Calculated properties

Experiment gives ZnSe (F-43m) an ionisation energy of 6.7 eV (approximate). Within PBEsol, the (11-20) surface plane of hexagonal zinc selenide (slab thickness = 4.0 Å) is found to have an ionization potential of 6.01 eV.
Within PBE, the (010) surface plane of orthorhombic GaAl2PAs2 in No. 44 (slab thickness = 6.0 Å) is found to have an ionization potential of 5.35 eV.
The (11-20) surface plane of rhombohedral InBNSb in No. 160 (slab thickness = 3.6 Å) was studied in PBEsol, where its ionization potential equals 4.83 eV.
The (110) surface plane of zinc-blende Si0.5Sn0.5 (8.5 Å thick hydrogen-passivated film) was studied in PBEsol, where its ionization potential equals 4.55 eV.
Experimentally, TiO2 (P42/mnm) has an ionisation energy of 7.67 eV (single crystal, (110) face, UPS work function plus XPS valence-band edge). The (100) surface of rutile TiO2 in P42/mnm (13.9 Å film) was studied in PBE, where its ionization potential equals 7.58 eV.
The (010) surface plane of marcasite-type iron diphosphide in No. 58 (slab thickness = 11.2 Å) was studied in LAK (remark: doubtful), where its ionization potential equals 5.54 eV.
The (11-20) surface plane of hexagonal ordered Mg0.5Zn0.5O in No. 187 (slab thickness = 8.8 Å) was studied in revPBE+D3(BJ), where its ionization potential equals 4.82 eV.
Within HSE06@PBE, the (100) surface plane of orthorhombic InGa2PAs2 in No. 44 (slab thickness = 6.1 Å) is found to have an ionization potential of 5.54 eV.
Within HSE06@PBE, the (11-20) surface plane of trigonal MgCd2O3 in No. 156 (slab thickness = 3.4 Å) is found to have an ionization potential of 6.83 eV.
Experiment gives the (110) surface of GaSb (F-43m) an ionisation energy of 4.91 eV ((110) face). The (110) surface plane of GaSb (gallium antimonide) (slab thickness = 4.3 Å) was studied in PBE, where its ionization potential equals 4.61 eV.
Within PBEsol, a sheet of ordered Al0.75Ga0.25Te0.5Se0.25S0.25 is found to have an ionization potential of 5.61 eV.
Within PBE, the (11-20) surface plane of trigonal MgBeO2 in No. 156 (slab thickness = 10.5 Å) is found to have an ionization potential of 5.23 eV.